Computed values

formula  space group  system  method  result  measured
Nb<sub>2</sub>MoOs  Fm-3m  -  r²SCAN  ratio of the density of states at the Fermi level to its mean on the emptier side 0.57; mean density of states on the emptier side 0.58 per eV per atom  -
NaAu<sub>2</sub>Sn  P6<sub>3</sub>/mmc  -  r²SCAN  formation energy -0.26 eV per atom  -
AsCl<sub>5</sub>  R-3m  -  r2SCAN+D4  formation energy -0.59 eV per atom  -
Ag2FeO4  Fd-3m  -  r²SCAN  volume 12.6 Å³ per atom  -
BaMn2O2(AsO4)  I4mm  -  r²SCAN  formation energy -2.00 eV per atom  -
Li<sub>2</sub>WAl  P4/nmm  -  r²SCAN  density 5.39 g/cm³; energy above competing phases 99 meV/atom; cohesive energy 3.70 eV/atom; states at Fermi level 0.48 per eV per atom  -
alpha-B<sub>2</sub>O<sub>3</sub>  P3<sub>1</sub>21  -  r²SCAN  volume 9.2 Å³ per atom  volume = 9.05 Å³/atom (diffraction)
AlZn2CsTe4  Cmc21  -  HSE  calculated band gap 1.50 eV  -
LaCuO3  Pm-3m  double counting: following, kelvin: 600  PBEsol+DMFT at 600 K  magnetic ions' share of the states at the poorer edge of the gap by DMFT, taken as 0 if there is no gap or a wide band sets it 0.0 %  -
Bi5Br7  Cm  -  vdW-DF-cx  calculated least direct gap 0.54 eV  -
Cs<sub>3</sub>YF<sub>6</sub>  R-3c  -  r²SCAN  volume 25.2 Å³ per atom  Cs3YF6 (I4/mmm): volume = 23.21 Å³/atom (diffraction)
NaYbLuF<sub>6</sub>  P3  -  r²SCAN  magnetic moment 0.00 μB per atom  -
EuPtBi  Pnma  -  GGA-PBE  formation energy -0.83 eV per atom  -
EuLu<sub>3</sub>Al<sub>4</sub>  I4/mmm  -  r²SCAN  density 7.26 g/cm³; energy above competing phases 56 meV/atom; cohesive energy 4.06 eV/atom; states at Fermi level 0.45 per eV per atom  -
stannite-type Ag<sub>2</sub>FeSnS<sub>4</sub>  -  -  r²SCAN  density 4.71 g/cm³; energy above competing phases 24 meV/atom; cohesive energy 3.57 eV/atom  density = 4.77 g/cm³ (hocartite, tetragonal)
BaCuN  I4/mmm  -  r²SCAN  density 5.79 g/cm³; energy above competing phases 14 meV/atom; cohesive energy 4.05 eV/atom; states at Fermi level 0.19 per eV per atom  -